Relaxed structures from a DFT study of Y on C's site in SiC (F-43m)

They can include metastable forms and reference structures, such as a clean host or a free molecule. Learned potentials proposed many of the starting structures, and made any amorphous part.

A periodic cell (C71Si72Y, charge +4, atomic moments summing to 0.6 μB), relaxed in r2SCAN:
144
Lattice="-8.7134 -6.535 6.535 -8.7134 -6.535 -6.535 8.7134 -6.535 6.535" pbc="T T T"
C -9.857 -7.655 -5.413
Si -6.045 -7.139 -3.757
C -5.388 -5.473 -3.257
C -7.66 -7.688 -3.205
Si -10.869 -8.7 -2.193
Si -6.544 -8.818 -2.074
Si -4.255 -6.553 -2.105
C -14.101 -11.955 -1.1
C -11.942 -9.796 -1.096
C -3.284 -9.794 -1.098
C -9.799 -7.624 -1.083
C -5.443 -7.629 -1.084
C -3.235 -5.429 -1.063
C -7.647 -9.845 -1.048
Si -10.844 -10.885 -0.008
Si -6.531 -10.913 0.02
Si -2.229 -10.879 -0.014
Si -8.714 -8.71 0.017
Si -4.353 -8.724 0.014
Si -0.012 -8.688 0.004
Si -6.538 -6.535 0.011
Si -2.161 -6.534 0.018
Si -4.364 -4.359 0.005
Si -2.211 -2.2 -0.004
C -14.101 -14.171 1.112
Y -15.35 -11.982 1.088
C -11.929 -11.981 1.089
C -7.627 -11.981 1.089
C -3.279 -11.982 1.089
C -9.794 -9.797 1.1
C -5.451 -9.801 1.096
C -1.144 -9.773 1.056
C -7.618 -7.625 1.093
C -3.28 -7.613 1.087
C 1.095 -7.63 1.081
C -5.449 -5.447 1.089
C -1.07 -5.447 1.089
C -3.279 -3.28 1.091
C 1.094 -3.263 1.096
Si -10.845 -13.078 2.186
Si -6.531 -13.05 2.158
Si -2.229 -13.084 2.191
Si -12.952 -10.885 2.186
Si -8.702 -10.881 2.189
Si -4.364 -10.889 2.181
Si -0.226 -10.874 2.196
Si -10.864 -8.702 2.187
Si -6.534 -8.707 2.188
Si -2.211 -8.693 2.182
Si 2.178 -8.705 2.154
Si -8.703 -6.535 2.177
Si -4.364 -6.533 2.174
Si 0.01 -6.535 2.178
Si -2.16 -4.359 2.16
Si 2.175 -4.368 2.177
Si -0.011 -2.206 2.174
C -7.647 -14.118 3.226
C 1.104 -9.896 3.175
C -3.234 -5.464 3.241
C -11.942 -14.167 3.275
C -3.284 -14.169 3.276
C -9.794 -11.97 3.274
C -5.45 -11.975 3.27
C -1.143 -12.015 3.296
C -11.96 -9.789 3.282
C -7.62 -9.777 3.293
C -3.275 -9.8 3.27
C -9.791 -7.609 3.282
C -5.449 -7.61 3.285
C -1.078 -7.64 3.252
C 3.265 -7.642 3.253
C 1.095 -5.451 3.267
C -1.086 -3.274 3.266
C 3.271 -3.271 3.268
Si -6.544 -15.145 4.252
Si -4.353 -13.057 4.347
Si -0.004 -8.737 4.333
Si -6.535 -6.509 4.347
Si -2.151 -6.545 4.345
Si 2.179 -6.544 4.35
Si -4.255 -4.34 4.283
Si -10.869 -15.264 4.371
Si -8.715 -13.054 4.36
Si -0.011 -13.067 4.383
Si -10.865 -10.883 4.368
Si -6.534 -10.884 4.363
Si -2.21 -10.889 4.377
Si 2.179 -10.919 4.366
Si -8.718 -8.691 4.379
Si -4.364 -8.714 4.356
Si 4.349 -8.714 4.357
Si -0.001 -4.374 4.352
Si 4.361 -4.371 4.365
C -9.856 -18.483 5.416
C -7.659 -16.276 5.384
C -9.799 -14.153 5.447
C -5.443 -14.156 5.444
C -7.618 -11.978 5.446
C 1.094 -11.99 5.44
C -1.077 -9.819 5.431
C 3.265 -9.818 5.428
C 1.095 -7.65 5.42
C -3.246 -7.639 5.431
C 5.439 -7.628 5.442
C -1.08 -5.458 5.44
C 3.264 -5.453 5.443
C -3.278 -11.984 5.456
C -9.791 -9.788 5.46
C -5.449 -9.786 5.459
C -7.609 -7.531 5.538
Si -6.043 -16.823 5.933
Si -4.255 -15.176 6.52
Si -6.539 -13.059 6.536
Si -2.159 -13.052 6.535
Si -8.704 -10.893 6.535
Si -4.364 -10.898 6.536
Si 0.01 -10.892 6.535
Si -2.151 -8.726 6.526
Si 2.18 -8.721 6.525
Si 8.487 -6.554 6.517
Si -4.238 -6.543 6.528
Si 0.012 -6.547 6.524
Si 4.35 -6.539 6.531
Si -6.535 -8.723 6.559
C -5.388 -16.327 7.601
C -3.234 -14.131 7.642
C -5.449 -11.981 7.624
C -1.069 -11.981 7.624
C -3.234 -9.831 7.606
C 1.096 -9.803 7.62
C -1.081 -7.631 7.613
C 3.263 -7.627 7.617
Si -4.364 -13.065 8.712
Si -2.159 -10.911 8.712
Si 2.175 -10.892 8.702
Si -4.254 -8.786 8.729
Si 0 -8.717 8.696
Si 4.36 -8.705 8.699
C -3.278 -11.979 9.792
C 1.095 -11.972 9.808
C -1.085 -9.804 9.796
C 3.27 -9.799 9.797
Si -2.209 -13.074 10.87
Si -0.011 -10.896 10.866

A periodic cell (C71Si72Y, charge +2, atomic moments summing to 0.7 μB), relaxed in r2SCAN with forces of up to 0.25 eV/Å left:
144
Lattice="-8.7134 -6.535 6.535 -8.7134 -6.535 -6.535 8.7134 -6.535 6.535" pbc="T T T"
Si -6.061 -7.119 -3.782
C -7.671 -7.691 -3.194
C -5.387 -5.457 -3.24
Si -10.873 -8.699 -2.191
Si -6.54 -8.8 -2.086
Si -4.284 -6.559 -2.115
C -11.945 -9.791 -1.099
C -3.276 -9.796 -1.095
C -9.802 -7.62 -1.08
C -5.443 -7.634 -1.06
C -3.244 -5.435 -1.066
C -7.642 -9.841 -1.049
Si -10.862 -10.882 -0.009
Si -6.531 -10.909 0.018
Si -2.202 -10.883 -0.012
Si -8.717 -8.711 0.014
Si -4.351 -8.721 0.018
Si -0.016 -8.688 0.005
Si -6.537 -6.537 0.014
Si -2.167 -6.529 0.016
Si -4.361 -4.357 0.004
Si -2.195 -2.191 -0.006
C -11.947 -11.978 1.088
C -7.628 -11.981 1.085
C -3.268 -11.978 1.088
C -9.802 -9.798 1.096
C -5.446 -9.805 1.095
C -1.147 -9.757 1.067
C -7.622 -7.625 1.094
C -3.28 -7.606 1.092
C 1.093 -7.624 1.082
C -5.452 -5.441 1.089
C -1.074 -5.443 1.09
C -3.275 -3.275 1.086
C 1.093 -3.261 1.094
C -1.129 -1.117 1.106
Y -15.409 -11.909 1.165
Si -10.862 -13.075 2.184
Si -2.202 -13.078 2.183
Si -6.531 -13.048 2.157
Si -12.973 -10.878 2.188
Si -8.708 -10.887 2.178
Si -4.356 -10.888 2.178
Si -0.192 -10.85 2.215
Si -10.875 -8.699 2.18
Si -6.535 -8.714 2.182
Si -2.207 -8.687 2.183
Si 2.175 -8.695 2.17
Si -8.707 -6.534 2.178
Si -4.366 -6.528 2.175
Si 0.005 -6.531 2.181
Si -2.167 -4.355 2.164
Si 2.175 -4.365 2.18
Si -0.013 -2.194 2.172
C -7.643 -14.114 3.226
C 1.094 -9.835 3.234
C -3.248 -5.452 3.247
C -11.944 -14.166 3.275
C -3.276 -14.161 3.27
C -9.801 -11.97 3.268
C -5.445 -11.973 3.262
C -1.146 -12 3.309
C -11.965 -9.785 3.281
C -7.623 -9.801 3.267
C -3.275 -9.795 3.271
C -9.797 -7.616 3.27
C -5.449 -7.614 3.273
C -1.083 -7.627 3.262
C 3.268 -7.628 3.26
C 1.091 -5.447 3.269
C -1.087 -3.272 3.266
C 3.269 -3.287 3.275
Si -6.54 -15.152 4.266
Si -4.35 -13.049 4.346
Si 0 -8.718 4.349
Si -6.547 -6.53 4.347
Si -2.165 -6.536 4.349
Si -4.289 -4.33 4.297
Si -10.872 -15.258 4.367
Si -8.718 -13.052 4.355
Si -0.015 -13.062 4.379
Si -10.875 -10.886 4.367
Si -6.535 -10.887 4.354
Si -2.206 -10.883 4.378
Si 2.175 -10.898 4.372
Si -8.714 -8.712 4.353
Si -4.367 -8.711 4.355
Si 4.352 -8.708 4.359
Si 2.179 -6.535 4.356
Si -0.003 -4.368 4.356
Si 4.364 -4.371 4.364
C -7.671 -16.26 5.375
C -9.802 -14.147 5.447
C -5.443 -14.13 5.436
C -7.623 -11.974 5.443
C 1.094 -11.985 5.444
C -9.796 -9.796 5.45
C -1.084 -9.805 5.439
C 3.268 -9.806 5.437
C -7.625 -7.614 5.45
C -3.26 -7.63 5.436
C 1.092 -7.629 5.435
C 5.443 -7.624 5.442
C -1.087 -5.452 5.442
C -5.411 -5.436 5.435
C 3.268 -5.449 5.447
C -3.277 -11.976 5.458
C -5.448 -9.794 5.451
Si -6.062 -16.843 5.951
Si -4.283 -15.182 6.511
Si -6.538 -13.053 6.531
Si -2.165 -13.05 6.536
Si -8.708 -10.888 6.532
Si -4.366 -10.894 6.537
Si 0.006 -10.885 6.535
Si -6.547 -8.719 6.533
Si -2.166 -8.717 6.53
Si 2.179 -8.709 6.529
Si 8.586 -6.561 6.505
Si -4.283 -6.537 6.53
Si 0.006 -6.538 6.528
Si 4.359 -6.533 6.532
C -5.385 -16.306 7.612
C -3.243 -14.13 7.632
C -5.452 -11.977 7.625
C -1.072 -11.976 7.623
C -3.247 -9.822 7.614
C 1.092 -9.795 7.618
C -5.408 -7.634 7.626
C -1.088 -7.624 7.614
C 3.268 -7.618 7.615
Si -4.361 -13.06 8.71
Si -2.165 -10.903 8.712
Si 2.175 -10.884 8.701
Si -4.288 -8.768 8.733
Si -0.003 -8.709 8.698
Si 4.363 -8.701 8.694
C -3.273 -11.98 9.793
C 1.094 -11.97 9.805
C -1.086 -9.8 9.793
C 3.269 -9.787 9.776
Si -2.195 -13.071 10.876
Si -0.013 -10.894 10.872
C -1.129 -11.96 11.949

A periodic cell (C35Si36Y, charge +4, net moment 1 μB), relaxed in HSE06 with forces of up to 0.38 eV/Å left:
72
Lattice="0 -4.3567 8.7134 8.7134 0 4.3567 -4.3567 8.7134 0" pbc="T T T"
C -1.161 3.317 1.06
Si -0.244 2.201 2.186
Si -2.236 4.378 2.184
Si 0.073 6.465 2.197
Si 2.656 -0.6 2.81
C 1.08 3.194 3.167
C 1.034 -1.147 3.345
C -1.161 1.079 3.311
C 3.295 1.077 3.279
C -1.109 5.435 3.274
C 3.248 5.436 3.264
C 1.099 7.614 3.28
Si 2.159 2.191 4.343
Si -0.024 4.314 4.336
Si -0.04 0.016 4.377
Si 4.442 0.005 4.418
Si 8.463 -0.007 4.353
Si 6.484 2.216 4.351
Si 4.329 4.368 4.362
Si 2.166 6.5 4.356
Si -2.218 6.425 4.462
C 1.043 1.145 5.403
C 3.249 3.26 5.429
C 1.097 5.395 5.406
C 3.248 -1.09 5.452
C 5.452 1.115 5.474
C -1.118 3.286 5.466
C -3.32 5.412 5.503
C 5.408 5.462 5.458
C 3.196 7.599 5.493
Si 2.14 0.12 6.442
Si -0.045 -2.168 6.529
Si -0.035 2.202 6.544
Si 4.347 2.203 6.535
Si 2.181 4.341 6.533
Si 0.081 6.519 6.476
Si 4.324 6.518 6.547
Si 6.5 0.004 6.564
Si -2.211 4.36 6.559
C 5.431 -1.089 7.634
C 1.034 -1.017 7.557
C -1.118 1.125 7.64
C 3.255 1.097 7.619
C 1.085 3.257 7.62
C 5.419 3.28 7.635
C 3.244 5.44 7.631
C -1.068 5.461 7.619
C -3.292 3.357 7.74
Si 2.661 -1.565 8.085
Si 6.54 -2.168 8.712
Si -0.034 0.031 8.713
Si 4.426 0.087 8.72
Si 2.176 2.184 8.719
Si 6.496 2.214 8.744
Si 0.084 4.349 8.714
Si 4.321 4.348 8.722
Si -2.212 2.178 8.756
Y 2.092 -3.265 9.812
C 5.456 -3.262 9.799
C 3.291 -1.079 9.766
C 7.593 -1.069 9.813
C 1.096 1.069 9.783
C -1.063 3.259 9.847
C 3.25 3.268 9.819
C 5.435 1.142 9.854
Si 4.441 -2.161 10.891
Si 2.17 0.002 10.865
Si 6.522 0.029 10.91
Si 4.323 2.207 10.929
Si 2.162 4.354 10.885
C 7.548 -3.222 11.967
C 5.417 -1.056 11.984

A periodic cell (C35Si36Y, charge +3), relaxed in HSE06 with forces of up to 0.42 eV/Å left:
72
Lattice="0 -4.3567 8.7134 8.7134 0 4.3567 -4.3567 8.7134 0" pbc="T T T"
C -1.162 3.313 1.059
Si -0.238 2.2 2.183
Si -2.231 4.375 2.188
Si 0.062 6.471 2.207
Si 2.654 -0.585 2.816
C 1.08 3.197 3.169
C -1.159 1.082 3.31
C 3.31 1.094 3.28
C -1.107 5.42 3.278
C 3.248 5.436 3.263
C 1.11 7.614 3.281
C 1.024 -1.153 3.351
Si 2.164 2.194 4.337
Si -0.025 4.311 4.338
Si -0.038 0.016 4.376
Si 4.429 -0.001 4.405
Si 8.465 -0.005 4.353
Si 6.48 2.213 4.351
Si 4.33 4.372 4.362
Si 2.163 6.502 4.354
Si -2.215 6.435 4.452
C 1.05 1.145 5.4
C 3.25 3.267 5.427
C 1.091 5.401 5.409
C 3.246 -1.089 5.45
C 5.447 1.111 5.473
C -1.116 3.28 5.468
C -3.313 5.412 5.505
C 5.411 5.464 5.461
C 3.197 7.599 5.491
Si -0.045 -2.164 6.53
Si 2.144 0.11 6.452
Si -0.03 2.199 6.542
Si 4.344 2.206 6.533
Si 2.177 4.344 6.532
Si 0.065 6.527 6.492
Si 6.499 0.003 6.564
Si -2.206 4.356 6.564
Si 4.323 6.522 6.551
C 1.021 -1.007 7.548
C 5.444 -1.088 7.634
C -1.118 1.126 7.64
C 3.256 1.113 7.615
C 1.085 3.256 7.619
C 5.419 3.281 7.635
C -1.056 5.444 7.619
C 3.244 5.438 7.632
C -3.298 3.352 7.738
Si 2.646 -1.588 8.087
Si 6.539 -2.166 8.711
Si -0.034 0.03 8.712
Si 4.413 0.077 8.709
Si 2.176 2.184 8.717
Si 6.496 2.214 8.743
Si 0.078 4.342 8.715
Si 4.325 4.35 8.724
Si -2.208 2.184 8.759
Y 2.107 -3.275 9.815
C 5.455 -3.262 9.8
C 3.299 -1.076 9.761
C 7.591 -1.068 9.813
C 1.094 1.069 9.787
C 5.431 1.141 9.848
C 3.249 3.269 9.818
C -1.052 3.254 9.851
Si 4.436 -2.154 10.889
Si 2.171 -0.003 10.861
Si 6.52 0.032 10.908
Si 4.323 2.208 10.927
Si 2.161 4.352 10.886
C 7.548 -3.222 11.966
C 5.418 -1.052 11.985

A periodic cell (C35Si36Y, charge +2, net moment 1 μB), relaxed in HSE06 with forces of up to 0.34 eV/Å left:
72
Lattice="0 -4.3567 8.7134 8.7134 0 4.3567 -4.3567 8.7134 0" pbc="T T T"
C -1.161 3.318 1.072
Si -0.186 2.22 2.206
Si -2.226 4.375 2.188
Si 0.053 6.473 2.203
Si 2.644 -0.577 2.808
C 1.074 3.256 3.227
C -1.156 1.087 3.31
C 3.305 1.1 3.289
C -1.111 5.428 3.284
C 3.249 5.435 3.259
C 1.103 7.614 3.278
C 1.019 -1.154 3.353
Si 8.561 -0.016 4.338
Si 2.159 2.212 4.345
Si -0.042 0.019 4.372
Si 4.424 0.001 4.408
Si 6.503 2.203 4.356
Si -0.019 4.332 4.356
Si 4.333 4.372 4.361
Si 2.172 6.512 4.357
Si -2.219 6.438 4.454
C 1.049 1.146 5.4
C 3.253 3.272 5.435
C 1.087 5.42 5.423
C 3.243 -1.088 5.454
C 5.452 1.11 5.475
C -1.113 3.28 5.461
C -3.313 5.407 5.506
C 5.412 5.465 5.461
C 3.211 7.598 5.471
Si -0.048 -2.174 6.535
Si 2.14 0.108 6.453
Si -0.033 2.2 6.541
Si 4.349 2.207 6.534
Si 2.172 4.352 6.536
Si 0.059 6.528 6.497
Si 4.32 6.528 6.543
Si 6.522 0.002 6.553
Si -2.212 4.335 6.562
C 1.018 -1.008 7.55
C 5.448 -1.089 7.627
C -1.114 1.117 7.636
C 3.254 1.115 7.611
C 1.077 3.261 7.622
C 5.422 3.281 7.637
C -1.073 5.435 7.622
C 3.246 5.439 7.634
C -3.3 3.272 7.66
Si 2.639 -1.598 8.09
Si 6.535 -2.168 8.711
Si -0.038 0.023 8.716
Si 4.412 0.071 8.698
Si -2.216 2.18 8.738
Si 2.171 2.186 8.713
Si 6.502 2.206 8.737
Si 0.052 4.346 8.72
Si 4.324 4.346 8.725
C 5.448 -3.266 9.799
C 3.298 -1.071 9.763
C 7.593 -1.074 9.813
C 1.092 1.07 9.786
C 5.434 1.123 9.828
C -1.071 3.257 9.843
C 3.245 3.262 9.812
Y 2.036 -3.225 9.86
Si 4.427 -2.156 10.89
Si 2.167 0.003 10.875
Si 6.52 0.026 10.904
Si 4.332 2.186 10.907
Si 2.166 4.351 10.89
C 7.558 -3.241 11.964
C 5.426 -1.06 11.988

A periodic cell (C35Si36Y, charge +1), relaxed in HSE06 with forces of up to 0.17 eV/Å left:
72
Lattice="0 -4.3567 8.7134 8.7134 0 4.3567 -4.3567 8.7134 0" pbc="T T T"
C -1.15 3.347 1.015
Y 1.324 1.301 1.915
Si 0.091 6.474 2.147
Si -2.257 4.436 2.15
Si -0.568 2.772 2.635
Si 2.742 -0.619 2.657
C 3.272 5.433 3.24
C -1.091 5.461 3.245
C 1.13 7.605 3.249
C 1.066 -1.083 3.275
C -1.087 1.111 3.263
C 3.325 1.052 3.309
C 1.103 3.314 3.301
Si 6.537 2.176 4.325
Si 4.357 4.363 4.328
Si 2.193 6.513 4.341
Si 0.004 0.03 4.375
Si 4.436 -0.033 4.407
Si 2.202 2.19 4.419
Si -0.014 4.391 4.409
Si -2.176 6.513 4.414
C 1.096 1.113 5.434
C 3.292 3.281 5.439
C 1.106 5.448 5.43
C 5.411 5.493 5.417
C 3.217 7.594 5.427
C 3.285 -1.091 5.465
C 5.478 1.105 5.455
C -1.099 3.262 5.455
C -3.276 5.436 5.45
Si -0.022 -2.168 6.509
Si 2.191 0.03 6.507
Si 6.551 -0.001 6.518
Si -0.003 2.188 6.535
Si 4.367 2.181 6.53
Si -2.187 4.342 6.536
Si 2.189 4.365 6.526
Si 0.041 6.535 6.518
Si 4.321 6.559 6.506
C 1.062 -1.027 7.523
C -1.028 5.419 7.535
C 5.454 -1.081 7.612
C -1.098 1.093 7.598
C 3.278 1.09 7.607
C -3.276 3.248 7.588
C 1.105 3.264 7.603
C 5.422 3.287 7.611
C 3.269 5.456 7.611
Si 2.239 -2.11 8.459
Si 6.536 -2.17 8.69
Si 0.006 0.018 8.663
Si 4.352 -0.018 8.691
Si -2.194 2.185 8.674
Si 2.198 2.181 8.685
Si 0.021 4.362 8.674
Si 4.34 4.368 8.706
Si 6.483 2.197 8.752
C -1.025 3.213 9.733
C 5.449 -3.277 9.774
C 3.258 -1.13 9.781
C 7.615 -1.077 9.77
C 1.126 1.054 9.762
C 5.422 1.076 9.79
C 3.267 3.263 9.782
Si 4.388 -2.196 10.865
Si 2.203 0.004 10.864
Si 6.529 0.001 10.871
Si 4.351 2.178 10.875
Si 2.191 4.357 10.867
C 7.598 -3.253 11.935
C 5.438 -1.092 11.961
Si 4.327 4.355 13.047

A periodic cell (C35Si36Y, net moment 1 μB), relaxed in HSE06 with forces of up to 0.22 eV/Å left:
72
Lattice="0 -4.3567 8.7134 8.7134 0 4.3567 -4.3567 8.7134 0" pbc="T T T"
Y 1.084 2.028 1.066
C -1.112 3.292 1.06
Si 2.206 -0.17 2.197
Si -2.211 4.373 2.211
Si 0.012 6.516 2.176
Si -0.589 2.648 2.749
C 3.259 1.063 3.237
C 1.059 -1.155 3.289
C -1.158 1.007 3.32
C 1.104 3.287 3.255
C 3.276 5.431 3.264
C -1.096 5.47 3.264
C 1.101 7.606 3.25
Si 4.366 -0.015 4.326
Si 2.176 2.161 4.33
Si 6.526 2.155 4.349
Si 4.358 4.336 4.345
Si 2.164 6.5 4.339
Si 4.315 8.54 4.318
Si -0.006 -0.035 4.356
Si -0.044 4.358 4.369
Si -2.18 6.519 4.362
C 3.28 -1.092 5.392
C 1.081 1.088 5.409
C 5.449 1.076 5.442
C 3.263 3.25 5.411
C 1.106 5.416 5.415
C 5.426 5.438 5.436
C 3.222 7.554 5.445
C -1.104 3.244 5.475
C -3.263 5.418 5.455
Si 0.004 -2.206 6.528
Si 2.219 0.025 6.487
Si 6.539 -0.032 6.52
Si -0.003 2.168 6.526
Si 4.349 2.189 6.519
Si -2.187 4.32 6.542
Si 2.179 4.33 6.519
Si 0.059 6.538 6.474
Si 4.328 6.501 6.538
C 1.081 -1.066 7.591
C 5.489 -1.113 7.608
C -1.101 1.065 7.595
C 3.273 1.119 7.602
C -3.265 3.198 7.586
C 1.094 3.242 7.61
C 5.398 3.262 7.628
C -1.03 5.365 7.555
C 3.255 5.412 7.621
Si 2.772 -1.698 8.115
Si 6.547 -2.195 8.698
Si -0.012 0.048 8.683
Si 4.381 0.003 8.655
Si -2.183 2.142 8.695
Si 2.192 2.182 8.692
Si 0.01 4.32 8.698
Si 4.335 4.338 8.715
Si 6.478 2.179 8.758
C 5.443 -3.288 9.785
C 3.286 -1.078 9.812
C 7.627 -1.122 9.81
C 1.103 1.077 9.787
C 5.424 1.059 9.814
C -1.057 3.198 9.77
C 3.262 3.249 9.809
Si 4.362 -2.206 10.875
Si 2.2 0.038 10.892
Si 6.526 -0.032 10.878
Si 4.35 2.145 10.873
Si 2.18 4.337 10.885
C 7.632 -3.292 11.985
C 5.442 -1.117 11.972

A periodic cell (C35Si36Y, charge -1), relaxed in HSE06 with forces of up to 0.17 eV/Å left:
72
Lattice="0 -4.3567 8.7134 8.7134 0 4.3567 -4.3567 8.7134 0" pbc="T T T"
C -1.128 3.314 1.064
Si 2.208 -0.017 2.197
Si -2.203 4.377 2.224
Si 0.002 6.536 2.175
Si -0.573 2.649 2.744
C 1.078 -1.128 3.278
C -1.146 1.003 3.312
C 3.337 1.062 3.313
C 1.118 3.263 3.252
C 3.268 5.411 3.254
C -1.09 5.478 3.269
C 1.111 7.601 3.257
Si 0.012 -0.027 4.348
Si 2.2 2.153 4.327
Si 4.361 4.342 4.349
Si -2.175 6.54 4.349
Si 2.153 6.474 4.336
Si 4.295 8.477 4.302
Si 4.4 -0.016 4.354
Si 6.523 2.164 4.354
Si -0.046 4.341 4.36
C 3.291 -1.092 5.395
C 1.095 1.09 5.413
C 3.271 3.257 5.423
C 1.089 5.401 5.418
C 5.431 5.444 5.444
C 3.194 7.517 5.444
C 5.476 1.076 5.468
C -1.105 3.236 5.476
C -3.259 5.426 5.452
Si 0.004 -2.195 6.518
Si 2.235 0.023 6.493
Si 6.55 -0.044 6.526
Si 0.005 2.169 6.525
Si 4.358 2.192 6.526
Si -2.193 4.311 6.539
Si 2.18 4.335 6.522
Si 0.044 6.531 6.483
Si 4.341 6.517 6.544
C 5.491 -1.124 7.607
C 1.082 -1.044 7.572
C -1.1 1.076 7.599
C 3.278 1.127 7.608
C -3.27 3.165 7.555
C 1.094 3.25 7.614
C 5.396 3.27 7.636
C -1.047 5.361 7.559
C 3.26 5.419 7.626
Si 2.765 -1.698 8.13
Si 6.546 -2.195 8.705
Si 4.371 -0.019 8.653
Si -0.008 0.065 8.688
Si -2.179 2.16 8.707
Si 2.19 2.186 8.697
Si 6.488 2.177 8.743
Si -0.003 4.325 8.709
Si 4.336 4.343 8.72
Y 0.9 -2.426 9.603
C 5.444 -3.288 9.793
C 3.276 -1.104 9.825
C 7.628 -1.111 9.806
C 5.425 1.047 9.793
C 1.102 1.087 9.792
C -1.069 3.224 9.787
C 3.263 3.251 9.811
Si 4.358 -2.213 10.896
Si 2.184 -0.001 10.879
Si 6.527 -0.023 10.877
Si 4.345 2.122 10.857
Si 2.187 4.341 10.896
C 7.636 -3.282 11.988
C 5.45 -1.107 11.974

A periodic cell (C35Si36Y, charge +5), relaxed in HSE06 with forces of up to 0.23 eV/Å left:
72
Lattice="0 -4.3567 8.7134 8.7134 0 4.3567 -4.3567 8.7134 0" pbc="T T T"
C -1.166 3.313 1.056
Si -0.252 2.187 2.176
Si -2.248 4.376 2.171
Si 0.076 6.453 2.18
Si 2.645 -0.62 2.784
C 1.074 3.182 3.156
C 1.037 -1.148 3.332
C 3.271 1.049 3.265
C -1.173 1.07 3.305
C -1.118 5.449 3.263
C 3.241 5.432 3.258
C 1.078 7.609 3.273
Si 2.146 2.178 4.338
Si 6.48 2.212 4.343
Si -0.028 4.309 4.324
Si 2.161 6.493 4.35
Si -0.053 0.01 4.37
Si 4.443 0 4.425
Si 8.456 -0.009 4.355
Si 4.32 4.359 4.356
Si -2.227 6.411 4.466
C 1.026 1.138 5.396
C 3.241 3.244 5.422
C 1.096 5.381 5.394
C 5.398 5.456 5.447
C 3.243 -1.098 5.45
C 5.448 1.112 5.468
C -1.126 3.288 5.456
C -3.335 5.404 5.493
C 3.185 7.592 5.49
Si 2.124 0.123 6.422
Si -0.053 -2.178 6.523
Si -0.047 2.198 6.537
Si 4.341 2.191 6.527
Si 2.179 4.33 6.524
Si -2.22 4.362 6.55
Si 0.088 6.503 6.454
Si 4.315 6.506 6.536
Si 6.489 -0.003 6.559
C 5.406 -1.098 7.629
C 1.042 -1.034 7.561
C -1.124 1.117 7.633
C 3.244 1.067 7.616
C 1.082 3.249 7.61
C 5.412 3.272 7.626
C 3.236 5.435 7.623
C -1.083 5.478 7.613
C -3.291 3.361 7.738
Si 2.682 -1.534 8.073
Si 6.534 -2.178 8.709
Si -0.04 0.025 8.707
Si 4.433 0.091 8.731
Si -2.222 2.166 8.745
Si 2.169 2.176 8.715
Si 6.49 2.211 8.739
Si 0.085 4.349 8.7
Si 4.31 4.34 8.712
Y 2.056 -3.256 9.793
C 5.446 -3.27 9.792
C 3.279 -1.09 9.768
C 7.588 -1.078 9.807
C 1.092 1.061 9.773
C -1.081 3.262 9.832
C 3.243 3.259 9.814
C 5.434 1.141 9.857
Si 4.442 -2.174 10.89
Si 2.164 -0.001 10.862
Si 6.519 0.021 10.905
Si 4.317 2.204 10.927
Si 2.155 4.35 10.877
C 7.539 -3.231 11.961
C 5.411 -1.064 11.979

A periodic cell (C35Si36Y, charge -1, net moment 2 μB), relaxed in HSE06 with forces of up to 0.22 eV/Å left:
72
Lattice="0 -4.3567 8.7134 8.7134 0 4.3567 -4.3567 8.7134 0" pbc="T T T"
Y 1.087 2.003 1.073
C -1.107 3.289 1.062
Si 2.202 -0.163 2.195
Si -2.208 4.373 2.204
Si 0.01 6.518 2.17
Si -0.583 2.646 2.75
C 3.261 1.062 3.242
C 1.1 7.608 3.249
C 1.061 -1.158 3.288
C -1.157 1.005 3.323
C 1.108 3.289 3.258
C 3.277 5.432 3.265
C -1.095 5.469 3.263
Si 4.369 -0.014 4.335
Si 2.178 2.159 4.338
Si 2.166 6.504 4.344
Si 4.319 8.552 4.319
Si -0.005 -0.038 4.36
Si 6.531 2.154 4.354
Si 4.358 4.336 4.351
Si -0.042 4.359 4.374
Si -2.177 6.519 4.366
C 3.278 -1.092 5.391
C 1.078 1.085 5.41
C 5.452 1.077 5.444
C 3.264 3.248 5.412
C 1.109 5.418 5.415
C 5.426 5.437 5.437
C 3.227 7.557 5.442
C -1.102 3.245 5.476
C -3.262 5.417 5.454
Si 0 -2.208 6.522
Si 2.217 0.023 6.484
Si 6.54 -0.032 6.515
Si -0.004 2.167 6.522
Si 4.349 2.189 6.515
Si -2.187 4.32 6.537
Si 2.178 4.33 6.513
Si 0.058 6.542 6.466
Si 4.326 6.501 6.532
C 1.077 -1.068 7.593
C 5.488 -1.112 7.608
C -1.101 1.065 7.596
C 3.271 1.119 7.601
C -3.266 3.197 7.586
C 1.093 3.242 7.61
C 5.4 3.263 7.627
C -1.029 5.364 7.552
C 3.254 5.412 7.621
Si 2.768 -1.701 8.114
Si 6.545 -2.195 8.703
Si -0.014 0.049 8.693
Si 4.378 0.005 8.661
Si -2.181 2.141 8.701
Si 2.192 2.183 8.698
Si 0.006 4.32 8.704
Si 4.337 4.338 8.719
Si 6.48 2.182 8.763
C 5.438 -3.289 9.782
C 3.283 -1.076 9.809
C 7.625 -1.123 9.809
C 1.102 1.08 9.788
C 5.425 1.059 9.813
C -1.062 3.199 9.772
C 3.262 3.249 9.807
Si 4.357 -2.207 10.87
Si 2.203 0.043 10.884
Si 6.525 -0.032 10.873
Si 4.348 2.145 10.867
Si 2.177 4.339 10.875
C 7.628 -3.291 11.977
C 5.442 -1.118 11.972
